- MoS2, sheet, +0.8% uniaxial strain in its plane, at right angles to a shortest lattice vector: PBEsol (remark: without LO-TO splitting) top zone-centre optical mode 471 cm^-1
- ZrTiPd2Sn2 (space group P-4m2): PET-MAD-S 1.6 (machine-learned potential) (remark: without LO-TO splitting) top zone-centre optical mode 221 cm^-1
- Eu$_2$SeTe (space group P4/mmm): PET-OMat-S (machine-learned potential) (remark: without LO-TO splitting) top zone-centre optical mode 136 cm^-1
- Co2HfSi2 (space group I4/mmm), +2.4% uniaxial strain along [001]: PBEsol (remark: without LO-TO splitting) top zone-centre optical mode 510 cm^-1
- Hf$_2$TiSiO$_8$ (space group Cmm2): PBEsol (remark: without LO-TO splitting) top zone-centre optical mode 831 cm^-1
- Hf$_4$TiN$_5$ (hafnium titanium nitride) (space group I4/mmm): PET-MAD-S 1.6 (machine-learned potential) (remark: without LO-TO splitting) top zone-centre optical mode 613 cm^-1
- wurtzite InSb (space group P63mc), -1% biaxial strain in the (11-20) plane: revPBE+D3(BJ) (remark: without LO-TO splitting) top zone-centre optical mode 186 cm^-1 [experiment: unstrained InSb (zincblende, F-43m): highest zone-centre phonon 179.6 cm⁻¹ (300 K, polarized micro-Raman)]
- YInB$_2$N$_4$ (space group Cm): r²SCAN+rVV10 (remark: without LO-TO splitting) top zone-centre optical mode 1277 cm^-1